GaO6Sc3 (space group R3)
functional: DFT-LDA
theoretical smallest valence-to-conduction band gap at the same k-point: 4.154 eV

ordered In0.4Al0.6As0.2Sb0.8 (space group Imm2)
functional: PBE+D3
formation energy from the elements: -0.2 eV/atom

ordered AlTa0.5Nb0.5O4 (space group Cm), uniaxial [010] strain of -4.5%
functional: DFT (PBEsol)
unit cell dimension a: 12.41 Å
b: 3.607 Å
c-axis lattice parameter: 6.525 Å
density: 5.460 g/cm3
mean nearest-neighbour (NN) spacing: 1.847 Å
d_min(Ta–first shell): 1.814 Å

Sr2CaGa3Si3H3 (space group R3)
functional: DFT (PBEsol)
density: 4.037 g/cm3
unit cell dimension a: 7.130 Å
c-axis lattice parameter: 14.34 Å
avg. NN distance at the Si site (3 neighbors): 2.434 Å

Ce2CoAgIn (space group Pmc21)
functional: DFT (PBE)
unit cell dimension a: 3.755 Å
b: 7.717 Å
c-axis lattice parameter: 7.873 Å
density: 8.178 g/cm3
mean nearest-neighbour (NN) spacing: 2.735 Å
d_min(Co–first shell): 2.612 Å

BeCd4Se2Te3 (space group Cm), uniaxial [001] strain of -2%
functional: HSE06@PBE
theoretical smallest valence-to-conduction band gap at the same k-point: 1.387 eV

cubic CaO3Ti (space group Pm-3m)
functional: GW (G₀W₀@PBE)
theoretical band-gap energy: 3.4 eV
observed: CaO3Ti (Pnma): band gap 3.4 eV (single crystal)

Cd2S3Zn (space group P3m1)
functional: r2SCAN meta-GGA
CBM effective mass: 0.16 m_e

ordered Sn0.25Ge0.25Si0.5O2 (space group Cmm2), -3% biaxial (001) strain at constant perpendicular cell length
functional: r2SCAN meta-GGA
harmonic mean of the directional hole effective masses: 1.311 m_e
strain energy: 33.19 meV/atom
average in-plane stress (tensile positive): -20.16 GPa

ordered Ta0.5Nb0.5C (space group R-3m), ε_biax = +1.2% in the (0001) plane
functional: MACE-MPA-0 (machine-learned potential)
volume per atom: 11 Å³ per atom

ordered AlTe0.25Se0.25S0.5 (space group P3m1), P = 1.5 GPa
functional: LDA (VWN)
theoretical band-gap energy: 0.3 eV

Fe2Mo2NiSi4 (space group P3m1)
functional: DFT (PBE)
volume per atom: 14 Å³ per atom